Calculations on β-cristobalite silicon(IV) oxide (I-42d, tetragonal) with DFT (LDA) yield a cell volume per atom of 14.6 A^3/atom. Experiment gives SiO2 (P3221) a volume of 12.55 Å³/atom (diffraction).
With MACE-MPA-0 (machine-learned potential), we obtain for WC-type niobium(III) nitride (P-6m2, hexagonal) a cell volume per atom of 10.9 A^3/atom. In experiments on NbN (P-6m2), the volume is 10.44 Å³/atom (diffraction).
Calculations on ScGaAl2N4 (P-42m, tetragonal) ((001) biaxial strain, ε = +3.6%) with DFT-PBE yield a cell volume per atom of 12.2 A^3/atom.
With RPBE, we obtain for Ti3Sb (Pm-3n) a cell volume per atom of 18.4 A^3/atom. In the lab, Ti3Sb (Pm-3n) shows a volume of 17.76 Å³/atom (diffraction).
Calculations on ZrNb2C3 (P-3m1, trigonal) with DFT-PBE yield a cell volume per atom of 11.9 A^3/atom.
With DFT-PBEsol, we obtain for CsAu3Se2 (P-3m1) a cell volume per atom of 29.6 A^3/atom. In experiments on it, the volume is 29.64 Å³/atom (diffraction).
Calculations on Zr2Ni (I4/mcm, tetragonal) with DFT (LDA) yield a cell volume per atom of 17.2 A^3/atom. In experiments on Zr2Ni (I4/mcm), the volume is 18.47 Å³/atom (diffraction).
With PET-OMAD-S (machine-learned potential), we obtain for B2 RhZn a cell volume per atom of 13.1 A^3/atom.
Calculations on Hf2ZrC2N (P3m1, trigonal) with DFT-PBE yield a cell volume per atom of 12.4 A^3/atom.
Calculations on MgAgAs-type YAuPb with PET-OMAD-S (machine-learned potential) yield a cell volume per atom of 25.5 A^3/atom. In experiments on it, the volume is 25.39 Å³/atom (diffraction).
Calculations on RuIr (P-3m1) with DFT-PBEsol yield a cell volume per atom of 13.7 A^3/atom.
Calculations on 2H graphite (carbon) with DFT (LDA) yield a cell volume per atom of 8.7 A^3/atom. When it is measured, the volume is 8.82 Å³/atom (diffraction).
With PET-OMAD-S (machine-learned potential), we obtain for Ca2Bi (I4/mmm, tetragonal) a cell volume per atom of 32.0 A^3/atom. In the lab, Ca2Bi (I4/mmm) shows a volume of 30.71 Å³/atom (diffraction).
Calculations on rutile GeO2 (P42/mnm) (-2.4% biaxial strain in the (001) plane) with PBE+D3(BJ) yield a cell volume per atom of 9.3 A^3/atom. As measured, unstrained GeO2 (P42/mnm) has a volume of 9.22 Å³/atom (diffraction).
Calculations on YMg (R-3m, rhombohedral) with DFT (LDA) yield a cell volume per atom of 25.5 A^3/atom. When YMg (Pm-3m) is measured, the volume is 27.20 Å³/atom (diffraction).
Calculations on cadmium dichloride (CdCl2) (R-3m, rhombohedral) ([11-20] axis strained uniaxially by +2.4%) with r²SCAN+D3(BJ) yield a cell volume per atom of 24.9 A^3/atom. When unstrained CdCl2 (R-3m) is measured, the volume is 24.94 Å³/atom (diffraction).
With PET-MAD-S 1.6 (machine-learned potential), we obtain for antifluorite dimagnesium stannide (Fm-3m, cubic) a cell volume per atom of 25.6 A^3/atom. When Mg2Sn (Fm-3m) is measured, the volume is 25.80 Å³/atom (diffraction).
Calculations on α2-trititanium aluminide (at 3 gigapascals) with PET-OMAD-S (machine-learned potential) yield a cell volume per atom of 15.7 A^3/atom. Experiment gives Ti3Al (P63/mmc) at ambient pressure a volume of 16.72 Å³/atom (300 K, diffraction).
Calculations on Hf2TaC2N (P-3m1, trigonal) with DFT-PBEsol yield a cell volume per atom of 11.5 A^3/atom.
With GFN1-xTB (tight binding), we obtain for zinc-blende AlP (F-43m) a cell volume per atom of 21.5 A^3/atom.
With PET-MAD-S 1.6 (machine-learned potential), we obtain for GaBPSb (P3m1, trigonal) a cell volume per atom of 19.2 A^3/atom.
Calculations on B2NAs (P-4m2, tetragonal) (at 3 gigapascals) with PET-OMat-S (machine-learned potential) yield a cell volume per atom of 9.6 A^3/atom.
Calculations on HfNi2Si2 (I4/mmm, tetragonal) with DFT-PBEsol yield a cell volume per atom of 13.2 A^3/atom.
With revPBE, we obtain for O3-NaRhO2 (R-3m) (-1.5% biaxial strain in the (0001) plane) a cell volume per atom of 11.3 A^3/atom. In the lab, unstrained NaRhO2 (R-3m) shows a volume of 10.75 Å³/atom (diffraction).
With DFT-PBEsol, we obtain for matlockite-type BaFCl a cell volume per atom of 22.8 A^3/atom. As measured, BaFCl (P4/nmm) has a volume of 23.25 Å³/atom (diffraction).
Calculations on cubic titanium(IV) carbide (at 9 gigapascals) with DFT (LDA) yield a cell volume per atom of 9.4 A^3/atom. Measurements on TiC (Fm-3m) at ambient pressure find a volume of 10.13 Å³/atom (diffraction).
With EAM (force field), we obtain for 4H-metallic silver (P6_3/mmc, hexagonal) (at 7.5 gigapascals) a cell volume per atom of 16.1 A^3/atom. Experiment gives Ag (P63/mmc) at ambient pressure a volume of 18.04 Å³/atom (diffraction).
Calculations on CdHgS2 (P-4m2, tetragonal) with DFT-PBEsol yield a cell volume per atom of 25.2 A^3/atom.
Calculations on InGaN2 (P3m1, trigonal) ((0001) biaxial strain, ε = +1.2%) with GFN1-xTB (tight binding) yield a cell volume per atom of 15.2 A^3/atom.
Calculations on BInN2 (I-42d, tetragonal) with DFT (LDA) yield a cell volume per atom of 9.3 A^3/atom.
Calculations on tetragonal YC2 (I4/mmm) with DFT-r2SCAN yield a cell volume per atom of 13.9 A^3/atom. In experiments on it, the volume is 13.95 Å³/atom (diffraction).
With DFT-r2SCAN, we obtain for Ti3InN4 (Pm-3m, cubic) a cell volume per atom of 10.4 A^3/atom.